At the RPBE//rev-vdW-DF2 level, an Al/Cu-terminated η2-CuAl(001) slab (axes b < c < a) with adsorbed CH$_{3}$C (surface cell area 1.23 nm²) (remark: not checked against measurements) shows an E$_{form}$ per adsorbate (mean, 0.8 nm⁻², reference states CH$_{4}$(g), H$_{2}$(g)) of 2.70 eV and an E$_{form}$ per adsorbate (mean, 4.1 nm⁻², reference states CH$_{4}$(g), H$_{2}$(g)) of 2.74 eV. At the r2SCAN+rVV10 level, O/Zn(0001) (single adatom) shows a nearest-neighbour distance to Zn at the preferred adsorption site of 1.88 Å, a vertical distance above the outermost atom of the clean surface, at the minimum-energy site of 1.15 Å, a Bader charge at the lowest-energy site of -1.21 e, an absolute Hirshfeld spin moment of the adatom at its most stable site of 0.00 μ_B and a relative energy of the hcp site with respect to the fcc site of -0.223 eV. At the r2SCAN meta-GGA level, an In atom (bonded to 5 O; 2.88 Å from the defect) at interstitial H (charge +1; as a hydroxyl; nearest metals In at 2.5 Å, In at 2.7 Å, In at 2.9 Å, In at 3.0 Å and In at 3.1 Å) in amorphous indium-gallium oxide (3:1 In:Ga) (remark: such values missed their lab check, which had only other elements; a learned potential made the glass) shows a ¹¹⁵In C_Q of 145 MHz and an asymmetry parameter η of the electric field gradient tensor of 0.31. At the HSE06 hybrid DFT level, Au on Si's site next to interstitial Li in diamond cubic Si (Fd-3m) (charge +1, spin 3/2, about C3v symmetry, nucleus: Li with 9 Si at 2.45 to 2.77 Å and 1 Au at 2.47 Å, part of the defect, 2.47 Å from the atom with the most spin) (remark: the ground state is unsure) shows an isotropic HFCC of ⁷Li of 4.89 MHz, a ⁷Li dipolar hyperfine coupling T (A∥ = a$_{iso}$ + 2T) of 0.51 MHz, a ⁷Li quadrupole coupling constant (QCC) of 0.09 MHz, a net spin within the atom's Voronoi cell of 0.073 electrons, a s contribution to the site's PAW-sphere spin magnetisation of 0.002 electrons and a p-projected spin magnetization within the atom's PAW sphere of 0.004 electrons. According to rev-vdW-DF2//r2SCAN+rVV10, the etch step (*Ge)Ge(OH)3 + H2O(g) + NH3(g) → *GeH + Ge(OH)4(g) + NH3(g) (H2O breaking the last Ge-Ge back bond, with NH3 as the proton's relay; once the site has reacted with 2 H2O) on Ge(100)-(2×1), with one H on each dimer atom (1.28 nm² cell) (remark: r2SCAN+rVV10 missed its lab check on barriers; may include the relief of strain in an etched pit) has an energy barrier for the back reaction from the adsorbed product complex of 0.20 eV. At the rev-vdW-DF2 level, BH$_{2}$ on Mo(321) with 7.2 preadsorbed Br atoms per nm² (surface cell area 1.11 nm²) shows a nearest surface Mo distance from adsorbate B of 2.22 Å, a nearest surface Mo distance from adsorbate H of 1.92 Å and a maximum B-H bond length within the adsorbate of 1.45 Å. At the transition-state theory on ωB97M-V//r2SCAN+rVV10 level, the reaction O-AlMeCl* + NH3 → O-AlCl(NH2)* + CH4 (co-reactant's ligand exchange; following O-H* + AlMe2Cl → O-AlMeCl* + CH4; the grafted Al is bonded to one O and one OH of the surface) on α-cristobalite SiO2(101) with 4.9 single silanols per nm² (1.63 nm² cell) (remark: r2SCAN+rVV10 missed its lab check on barriers) shows a log rate (base 10, s⁻¹ per free site) with the gas at 1 Torr as the initial state, at 300 °C of -1.0, a log rate (base 10, s⁻¹ per free site) with the gas at 1 Torr as the initial state, at 400 °C of -0.6, a common logarithm of the rate constant in s⁻¹ for the adsorbed reactant to cross the barrier at 100 °C of -6.7, a common logarithm of the rate constant in s⁻¹ for the adsorbed reactant to cross the barrier at 200 °C of -2.9, a common logarithm of the rate constant in s⁻¹ for the adsorbed reactant to cross the barrier at 300 °C of -0.3 and a common logarithm of the rate constant in s⁻¹ for the adsorbed reactant to cross the barrier at 400 °C of 1.4. According to PBEsol ΔSCF on r2SCAN+rVV10 geometries, a surface Al atom (bonded to 5 O, and to O of the adsorbate; 1.7 Å below the adsorbate-free surface's top heavy atom) beside intact adsorbed acetic acid on hydroxylated α-Al2O3(1-102), with 4.1 terminal OH and 4.1 bridging OH per nm² (coverage 0.82 per nm²) (remark: a bond of the surface opens) has a ΔBE(Al 2p3/2) vs. the substrate peak of -0.03 eV. At the r2SCAN meta-GGA level, crystalline InGaZnO$_{4}$ (R3m) at a substitutional As doping level of 1.4×10²¹/cm³ (Ga-site fraction 11.1%) (Ga, Zn in separate layers, ordered array of neutral dopants, undoped-host r2SCAN cell, site point group Cs) (remark: not checked against measurements; the cell's shape limits the site symmetry; another form is close in energy, and other methods may prefer it) shows a mean nearest-neighbour distance of arsenic of 2.033 Å, a smallest interatomic separation between As and its nearest neighbors (NN) of 2.007 Å, a largest distance from As to a nearest neighbor of 2.060 Å, a displacement of the As atom from its ideal lattice site of 0.03 Å and a mean nearest-neighbour distance at the substitution site in the pristine host of 1.932 Å. According to r2SCAN + harmonic transition-state theory, an N vacancy near the interface of Si3N4 on the polar faces of Al0.25Ga0.75N (1.8 Å into the amorphous Si3N4 from interface 2, the N face, (000-1), of Al0.25Ga0.75N against Si3N4, total charge +2, reaction: H in the N vacancy → the vacancy + H on a nearby anion) (remark: one path at one site in one model; only H's modes are counted; no tunnelling; not checked against measurements) has a hydrogen-to-deuterium isotope effect on the forward reaction rate at 125 °C of 2.0, a hydrogen-to-deuterium isotope effect on the forward reaction rate at 400 °C of 1.7, a k$_{r}$,H/k$_{r}$,D at 125 °C of 3.6 and a k$_{r}$,H/k$_{r}$,D at 400 °C of 2.2. At the r2SCAN+rVV10 level, a surface Ta atom (bonded to H and 10 Ta, and to 2 Si of the adsorbate; 0.1 Å above the adsorbate-free surface's top heavy atom) beside reacted Si2H6 (split into H2Si2 (on Ta) and 4 × H (on Ta)) on pristine tantalum (110) substrate (θ = 0.81 nm⁻²) (remark: other products may be lower) shows a bond length d(Ta-H) of 2.00 Å, a shortest Ta-Ta bond distance of 2.77 Å, a longest Ta–Ta bond length of 3.61 Å, a smallest r(Ta–Si) to the adsorbed species of 2.54 Å and a longest Ta–Si bond length to the adsorbate of 2.74 Å. According to PBEsol ΔSCF on r2SCAN+rVV10 geometries, a surface Cl atom (bonded to Si and Ge; 0.8 Å below the adsorbate-free surface's top heavy atom) beside intact adsorbed O2 on chlorine-passivated Si$_{0.5}$Ge$_{0.5}$(100)-2×1 surface (one Cl on each dimer atom) (θ = 0.82 nm⁻²) (remark: one random arrangement of the alloy; at best metastable, as a reacted form is lower; a bond of the surface opens) has an E$_{B}$(Cl 2p3/2) (adsorbate-free surface E$_{vac}$ = 0, calibrated to one experimental line) of 205.42 eV. At the harmonic transition-state theory on r2SCAN+rVV10//rev-vdW-DF2 level, the reaction Ru(C6H6)(chd)* → Ru(chd)* + C6H6* on Al-terminated RuAl(100) precovered with 1.9 CH3CH(CH2)CH3 per nm² (1.61 nm² cell, chd: 1,3-cyclohexadiene) (remark: the same calculation in rev-vdW-DF2 missed its lab check on clean surfaces' barriers; only an estimate, as no saddle converged; may be too fast, as any rise to the separated fragments isn't counted) shows a lg(k$_{fwd}$/s⁻¹) at 200 °C of -0.9, a lg(k$_{fwd}$/s⁻¹) at 300 °C of 1.7, a lg(k$_{fwd}$/s⁻¹) at 400 °C of 3.5 and a log10 of the probability of reaction per impinging gas molecule at 300 °C, provided the layer does not block it of -10.6. According to HSE06 hybrid DFT, Ni on Zr's site in monoclinic ZrO2 (P21/c) (charge +1, spin 1/2, about C1 symmetry, nucleus: Zr with 7 O at 2.04 to 2.26 Å, 4.23 Å from the atom with the most spin) (remark: hardly checked against measurements for such a metal; a lower, rearranged state exists; the isotropic part is numerically unsure by about 3 MHz; the isotropic part lacks core polarization) has an a$_{iso}$(⁹¹Zr) of -0.80 MHz. At the HISS level, a Si dangling bond (backed by three Si) with added F near the interface of HfO2/SiO2 on Si(001) (0.6 Å into the silicon from its upper (001) interface with SiO$_{2}$ (interface 1)) (remark: one site in one model; the site was built around H, so may be tight; a lower structure may be missing; not checked against measurements) shows a binding energy of F relative to a free F atom (positive if bound), charge state 0 before and after binding of 5.76 eV, a binding energy E$_{b}$ with respect to a free F atom (E$_{F}$ at the Si VBM, E$_{b}$ > 0 if bound) of 5.70 eV, a dissociation energy to release a free F atom with the Fermi level at midgap of Si (positive if bound) of 5.76 eV and a BE relative to gas-phase atomic F (E$_{C}$ − E$_{F}$ = 0 in Si, positive = favorable binding) of 5.51 eV. At the B3LYP-D4/C-PCM level, TS3 (Si(OH)$_{2}$F-OSi(OH)$_{3}$ + H$_{3}$PO$_{4}$, Si–O cleavage path, SiO$_{2}$ cluster model, aq.) (1 further explicit water, etchant at 1 mol/L, associative path; at this point: Si-O breaks) shows a r(Si–O_leaving) of 2.312 Å and a magnitude of the imaginary wavenumber of 121 cm⁻¹. According to RPBE on rescaled r2SCAN geometries, a freestanding 3.94 nm thick membrane with (0001) surface orientation, made of Ti (P6$_{3}$/mmc) (17-layer slab) (remark: functionals differ widely on its moments) has a maximum atomic magnetic moment of 0.71 μ_B, a lowest signed atom-resolved magnetic moment (positive along the largest moment) of -0.14 μ_B and a sum of local magnetic moments per 17-atom cell of 1.18 μ_B. According to PBEsol with a finer k-mesh on r2SCAN+rVV10 geometries, a shorted Hf$_{0.5}$Zr$_{0.5}$O$_{2}$-based FeCAP (Pca21 phase, (111) orientation) with Rh(111) electrodes (6 cation planes thick, ordered alloy, fcc Rh strained to fit the film, abrupt single-domain model, polarization counted from cubic fluorite, with 1 O added for each outermost cation at its top interface, at the top electrode) (remark: the same calculation in r2SCAN+rVV10 missed its lab check; includes any change in the interface's bonding) has an n-type Schottky barrier for P away from the electrode relative to P toward it of -0.17 eV. At the r2SCAN meta-GGA level, an O atom (bonded to 3 Ga; 3.15 Å from the defect) at interstitial H (charge +1; as a hydroxyl; nearest metals Ga at 2.4 Å, Ga at 2.5 Å, Ga at 3.0 Å, Ga at 3.1 Å and Ga at 3.2 Å) in am-Ga$_{2}$O$_{3}$ (remark: such values missed their lab check; a learned potential made the glass) shows a ¹⁷O quadrupolar coupling constant C_Q of 4.71 MHz and an asymmetry parameter η of the electric field gradient tensor of 0.82. According to transition-state theory with Eckart tunneling on PW6B95-D3(BJ)//ωB97X-D3(BJ), the abstraction IrH(PF$_{3}$)$_{4}$(g) + CH$_{3}$(g) → Ir(PF$_{3}$)$_{4}$(g) + CH$_{4}$(g) (remark: not checked against measurements; overstated, as the saddle lies below the reactants; strong spin-orbit coupling is left out) has a log₁₀ of the second-order rate constant (cm³ molecule⁻¹ s⁻¹) in the infinite-pressure limit at 100 °C of -12.7, a log₁₀ of the second-order rate constant (cm³ molecule⁻¹ s⁻¹) in the infinite-pressure limit at 200 °C of -12.8, a log₁₀ of the second-order rate constant (cm³ molecule⁻¹ s⁻¹) in the infinite-pressure limit at 300 °C of -12.9 and a log₁₀ of the second-order rate constant (cm³ molecule⁻¹ s⁻¹) in the infinite-pressure limit at 400 °C of -12.9. According to r2SCAN on r2SCAN+rVV10 geometries, a surface Si atom (bonded to 4 Ni and Si, and to N of the adsorbate; level with the adsorbate-free surface's top heavy atom) beside intact adsorbed tBuNH2 on bare NiSi(010), in the setting Pnma, whose b is the shortest axis (coverage 0.89 per nm²) (remark: the thin slab distorts; the surface is metastable, as it has a lower form) has a Bader effective charge of silicon in the ground state of 0.76 e and a net Bader charge of the core-ionized silicon atom, core-hole charge included of 0.02 e. At the HSE06 hybrid DFT level, arsenic substituting for magnesium in magnesium zinc selenide (MgZn$_{3}$Se$_{4}$) (P$\bar{4}$3m) (alloy with an ordered atomic arrangement) shows a highest stable charge q of 2 e and a lowest stable defect charge state of -1 e. According to r2SCAN meta-GGA, an O atom (bonded to 1 In and 2 Ga; 2.43 Å from the defect) at an O vacancy with two H 3.9 and 4.1 Å away (charge 0; as two H on metals; the missing O was bonded to 3 Ga; the metals nearest to the vacant site are Ga at 2.1 Å, Ga at 2.1 Å, Ga at 2.8 Å, Ga at 2.9 Å and Ga at 2.9 Å) in amorphous indium-gallium oxide (1:5 In:Ga) (remark: such values missed their lab check; a learned potential made the glass; includes a lasting rearrangement of the glass) has a ¹⁷O quadrupolar coupling constant C_Q of 6.33 MHz and an asymmetry parameter η of the electric field gradient tensor of 0.59. According to HSE06 hybrid DFT, cobalt substituting for lanthanum in A-La$_{2}$O$_{3}$ (charge +1, spin 5/2, about C3v symmetry, nucleus: La with 7 O at 2.34 to 2.82 Å, 5.34 Å from the atom with the most spin) (remark: hardly checked against measurements for such a metal; the isotropic part lacks core polarization) has an A$_{iso}$(¹³⁹La) of -0.51 MHz and an anisotropic ¹³⁹La hyperfine coupling constant b (A∥ = a + 2b) of 0.13 MHz. At the rev-vdW-DF2 level, the saddle-point configuration for an inward N hop at the Pt(111) surface (end states: most stable surface site and most stable subsurface site down to 2.15 Å, moving atom: the most weakly adsorbed of 5 N per cell (10.6 nm⁻²), others remain adsorbed) shows a lower frequency of the two N modes orthogonal to the reaction coordinate in a rigid host of 579 cm⁻¹ and a frequency ν of the stiffer of the two N vibrations perpendicular to the diffusion path, host held fixed of 748 cm⁻¹. According to r2SCAN on PBEsol geometries, S randomly substituted for Ru in Ru (P6$_{3}$/mmc) (concentration of 3.1 per 100 host sites) has a N(E$_{F}$) of 0.79 states/(eV atom). According to DFT (PBEsol), cobalt silicide (CoSi) (P2$_{1}$3) (B20-type structure) has an a-axis length of 4.388 Å. In experiments on it, a = 4.438 Å (cubic chiral CoSi (B20)). At the r2SCAN+rVV10 level, an initially uncovered monoclinic-phase WO$_{3}$ (001) facet following adsorption of 5.5 HCl per square nanometre (1.08 nm² surface cell) shows a Bader charge state (average net charge) of newly added Cl attached to 1 W of -0.56 e and a mean length of the Cl-W bonds formed by added Cl with W coordination number 1 of 2.422 Å. According to HSE06 hybrid DFT, Mg on In's site next to Sn on In's site in bixbyite In2O3 (Ia-3) (charge +1, spin 1/2, on the In site with 6 O at a mean 2.18 Å and the In site with 6 O at a mean 2.19 Å, about C1 symmetry) has a N↑ − N↓ summed over all In atoms of -0.02 electrons, a N↑ − N↓ summed over all Mg atoms of -0.01 electrons, a N↑ − N↓ summed over all O atoms of 1.03 electrons and a N↑ − N↓ summed over all Sn atoms of 0.00 electrons. According to r2SCAN meta-GGA, substitutional zirconium on an nickel site in a-Ni$_{50}$Zr$_{50}$ (averaged over sites) (remark: a learned potential made the glass) has a net Bader charge of Zr of 0.30 e, a volume of the Bader basin of Zr of 19.6 Å3, a magnetic moment of Zr of 0 μ_B and a distance between Zr and the closest atom of 2.63 Å. According to r2SCAN+rVV10, single Y atom on freestanding 1T-PtS$_{2}$ monolayer with two S vacancies at nearest sites on opposite faces (remark: not checked against measurements; the empty opening is metastable; leaving the opening costs more; a lower state that displaces an atom of the sheet isn't counted) has a barrier to cross the sheet from its most stable binding site of 1.55 eV. According to r2SCAN+rVV10, the etch step (*P)2(*PH)GaBr → the surface without it + GaBr(g) (GaBr leaving; once the site has reacted with 1 HBr) on pristine GaP(110) surface (1.25 nm² surface cell) (remark: not checked against measurements) has a reaction energy to the separated products of 3.33 eV and a ΔE$_{des}$ of the gaseous product of 1.32 eV.